First-principles data

trigonal magnesium mercury zinc telluride Mg3HgZn2Te6 (space group P3m1), neutral Mg on the Te site (Mg_Te) (site 4 of 6), relative to the pure elements, supercell of 36 atoms by DFT-PBEsol (remark: doubtful) -> ΔE_f 4.53 eV
hexagonal Ni2Ge (dinickel germanide) (space group P63/mmc), substitutional Ta on the Ge site (Ta_Ge), doped with 16.7% tantalum by DFT-HSE06 -> N(E) within ~0.4 eV of E_F 0.299 states/eV per atom
rhombohedral sodium lutetium selenide NaLuSe2(11-20) surface (space group R-3m), film thickness 10.0 Å by DFT-PBEsol -> electron affinity χ 3.10 eV
monoclinic GdNbO4 (gadolinium niobate) (space group C2/c), substitutional Ir on the Nb site (Ir_Nb), 1 of 4 replaced by DFT-HSE06 (remark: doubtful) -> calculated largest spacing between adjacent energy levels near the Fermi level 1.571 eV; vs measured: GdNbO4 (C2/c): optical gap = 4.93 eV (from a fit that allows for excitons, at an unstated temperature, by diffuse reflectance, on a powder)
tetragonal intermetallic ScPd7Ga2(1 0 0) surface (space group I4/mmm), film thickness 4.0 Å by DFT-r2SCAN -> E_surf 1.58 J/m2
NaZr2AsTe2 (space group R-3m), neutral Te interstitial, 24-atom cell, from the pure elements by MS-B86bl (remark: doubtful: it includes the strain energy of another functional's geometry) -> ΔE_f 2.44 eV
orthorhombic thallium copper tin selenide Tl2Cu2SnSe4(1 1 0) surface (space group Fmm2), film thickness 12.0 Å by DFT-r2SCAN -> electron affinity χ 4.46 eV
trigonal Pt5S2Se3Te5 (space group P3m1), substitutional Sb on the Te site (Sb_Te) (site 4 of 5), 1 of 15 replaced by optB88-vdW (remark: doubtful: it includes the strain energy of another functional's geometry) -> substitutional energy 0.16 eV
orthorhombic Ta2CN (space group Cmc21) by PET-OMat-S (machine-learned potential) -> V/N 11.2 Å3/atom
tetragonal Pb7SeTe6 (space group I4/mmm), neutral Te vacancy defect (Vac_Te) (site 3 of 3), relative to the pure elements, supercell of 28 atoms by MACE-MPA-0 (machine-learned potential) -> ΔE_f 1.64 eV
cubic intermetallic Hf2RuRh (space group Fm-3m) by r2SCAN+rVV10+SOC -> V/N 16.8 Å3/atom
orthorhombic niobium tungsten boride NbWB(1 0 0) surface (space group Cmcm), film thickness 9.7 Å by DFT-PBEsol -> E_surf 4.21 J/m2
wolframite-type indium vanadate, substitutional Mn on the vanadium site (Mn_V), 1 of 4 replaced by DFT-PBEsol -> substitutional energy 3.62 eV
tetragonal strontium yttrium rhodium antimonide Sr2YRh4Sb3 (space group P-4m2), neutral Sb vacancy defect (Vac_Sb) (5-fold site), 30 atoms/cell by optB88-vdW -> N(E) within ~0.4 eV of E_F 0.647 states/eV per atom
Janus SnSSe (space group P3m1), sheet, 1 layer by DFT (LDA) (remark: doubtful) -> ionization potential 6.55 eV
HfZr7N8 (space group P-6m2), C substituting for N (site 2 of 4), 12.5% C by OFR2 -> N(E) within ~0.4 eV of E_F 0.264 states/eV per atom
monoclinic zirconium nitride Zr4N5(0 0 1) surface (space group C2/m), film thickness 13.6 Å by rMS-RPBEl -> workfunction 3.11 eV
Sr2MnO3F (space group P4/nmm), K substituting for Sr (next to 5 F and 4 O), 25% K by MS-B86bl (remark: not the ground state) -> N(E) within ~0.4 eV of E_F 0.119 states/eV per atom, spin polarization P close to the Fermi level 96.73 %, M_tot per cell 7 Bohr magnetons, max. atomic spin moment m_s 3.368 Bohr magnetons
La2Pt2NiPd7 (space group C2/m) by DFT-PBEsol -> formation enthalpy -0.57 eV atom⁻¹
intermetallic Ti2W3, (0001) surface slab, thickness ≈ 9 Å, indexed as {111} in the underlying cubic cell by DFT (LDA) -> N(E) within ~0.2 eV of E_F 1.271 states/eV per atom
MgAu5Bi (space group P4/mmm), Ag substituting for Au (12-fold site), 1 in 20 by OFR2 (remark: doubtful: it includes the strain energy of another functional's geometry) -> substitutional energy 0.17 eV
orthorhombic nickel bismuth sulfide Ni2BiS (space group Pmma), 2D form, 2-layer-thick film by r2SCAN+rVV10 -> workfunction 4.25 eV
hexagonal intermetallic Ni3Pt (space group P63/mmc) by DFT-PBEsol -> stiffness matrix element C13 164.9 GPa, stiffness matrix element C33 380.1 GPa, stiffness matrix element C44 56.38 GPa, max. atomic spin moment m_s 0.702 Bohr magnetons, Poisson's ratio (Hill) 0.352, longitudinal sound speed in the polycrystalline material 5.121 km s⁻¹
monoclinic strontium scandium niobium oxide Sr2ScNbO6(0 1 0) surface (space group P21/c), film thickness 11.4 Å by optPBE-vdW -> ionization potential 5.99 eV